Formula, Symmetry, System, lab value, Method, Result
ZrZn3, Pm-3m, -, -, MACE-MPA-0 (machine-learned potential), lowest optical phonon at the zone centre (negative if imaginary) 98.62 cm⁻¹
BrFr2I4Li3, No. 12, -, -, DFT (PBEsol), highest zone-centre vibration of the computed cell 316.5 cm⁻¹; energy of mixing from Fr2Li3I5 and Fr2Li3Br5 in the C2/m structure -6.863 meV/atom; hole mass (harmonic mean over directions) 0.976 m_e
Ga2AlPAs2, Imm2, -, -, DFT (r2SCAN), formation energy -0.5 eV/atom
BaBiBrCa, No. 166, -, -, r2SCAN+D4, mean electronic relative permittivity 5.561; long-wavelength refractive index (mean over directions) 2.358; birefringence (extraordinary less ordinary index) -0.153
MoPt2-type Pt2W, -, "(001) biaxial strain, ε = +3%", -, HSE12, lowest optical phonon at the zone centre (negative if imaginary) 94.01 cm⁻¹
CdZn3Se3Te, P3m1, -, -, hybrid DFT (HSE06), mean electron effective mass 0.12 m_e
NbPt6Sn, No. 123, -, -, DFT (PBEsol), density of states within about 0.2 eV of the Fermi level 0.657 states/eV per atom; shear modulus (Hill average) 77.08 GPa; Young's modulus (Hill average) 209.2 GPa; elastic constant C11 348.8 GPa; elastic constant C12 200.8 GPa; elastic constant C13 192.3 GPa
CdCu2S4Si, No. 121, -, CdCu2S4Si (Pmn21): volume = 19.24 Å³/atom (diffraction), MACE-MPA-0+D3(BJ) (machine-learned potential), volume 19 Å³/atom